Simulation summary

When a (112̄0)-oriented surface of rhombohedral ordered ZnSe₀.₇₅S₀.₂₅ [R3m] is calculated with r2SCAN, the ionisation energy is 6.0 eV.
When a (010)-oriented surface of monoclinic GaAl₂As₃ [Cc] is calculated with r2SCAN, the ionisation energy is 5.5 eV.
When the (010) surface of ScInTe3 [Cmc21] is calculated with r2SCAN+rVV10, the ionisation energy is 5.5 eV.
Experiment gives Cs3Sb2I9 (P-3m1) an ionisation energy of 5.6 eV (film, photoelectron spectroscopy). We ran r2SCAN on the (0001) surface of Cs3Sb2I9 [P63/mmc] and found that its ionisation energy is 5.5 eV.